Simulation summary

We ran HSE06 hybrid DFT on Mg2CdZnO4 (space group I-42m) (+2.4% biaxial strain in the (001) plane) and found that its calculated band gap is 3.00 eV.

We ran DFT (PBEsol) on ordered LiIn0.5Ga0.5O2 (space group I-4) and found that its calculated band gap is 2.27 eV.

When SrCuN (space group P42/mmc) (on the lattice of CaCuN) is calculated with SCAN, the calculated band gap is 0.00 eV.

We ran HSE06 hybrid DFT on TiMoSi3C5 (space group P3m1) (biaxial ε_∥ = -1%, (0001) plane) and found that its calculated band gap is 0.00 eV.

When SrMg2InGe (space group I4mm) is calculated with optB88-vdW, the calculated band gap is 0.00 eV.

We ran r2SCAN meta-GGA on RuO2 (space group P42/mnm) (+3.6% shear strain between [110] and [001]) and found that its calculated band gap is 0.00 eV. When unstrained RuO2 (rutile, P42/mnm) is measured, the band gap is 0 eV (metallic, no gap).

When YScLu4Ta2O14 (space group C2/m) is calculated with DFT (PBEsol), the calculated band gap is 3.06 eV.

We ran HSE06 hybrid DFT on PtSiP2 (space group P-4m2) (cell parameters taken from NiSiP2) and found that its calculated band gap is 0.00 eV.

We ran HSE06 hybrid DFT on Sr2HfSe4 (space group I4/mmm) (cell parameters taken from Ba2HfSe4) and found that its calculated band gap is 1.11 eV.

We ran r2SCAN+rVV10 on SrMgS2O8 (space group P-3m1) and found that its calculated band gap is 6.51 eV.

When HfV5W2 (space group I4/mmm) is calculated with r2SCAN meta-GGA, the calculated band gap is 0.00 eV.

When delafossite ScCuO2 (space group R-3m) is calculated with DD-r2SCANH, the calculated band gap is 3.86 eV. When it is measured, the optical gap is 3.88 eV (3-layer polytype, powder, UV-vis absorption spectra).

We ran r2SCAN+D3(BJ) on ordered Sr0.5Ca0.5I2 (space group P2/m) and found that its calculated band gap is 3.98 eV.

We ran HSE06 hybrid DFT on CaPdAuAg (space group I-4m2) and found that its calculated band gap is 0.00 eV.

We ran HSEsol on ordered Zr0.25Ti0.75N (space group I4/mmm) and found that its calculated band gap is 0.00 eV.

We ran HSE06 hybrid DFT on Mg2Pb2SnS5 (space group R3m) (-2.4% uniaxial strain along [0001]) and found that its calculated band gap is 0.91 eV.

We ran evGW0@r2SCAN on GaBP2 (space group P-4m2) (at 4 GPa) and found that its calculated band gap is 1.33 eV.

We ran RS-DDH on ZnY2GeO6 (space group R-3) and found that its calculated band gap is 6.05 eV.

We ran ωB97X on CdGaSbTe (space group R3m) and found that its calculated band gap is 4.46 eV.

We ran M06 on Al2BP3 (space group P3m1) and found that its calculated band gap is 2.62 eV.

When Hf3NbN4 (space group Pmm2) is calculated with r2SCAN meta-GGA, the calculated band gap is 0.00 eV.

When TiCuZn (space group P63/mmc) is calculated with HSE06 hybrid DFT, the calculated band gap is 0.00 eV.

When Sc4YN5 (space group I4/m) is calculated with HSE06 hybrid DFT, the calculated band gap is 0.99 eV.

When SrCoO6Cl (space group P312) is calculated with DD-RSH-CAM, the calculated band gap is 5.98 eV.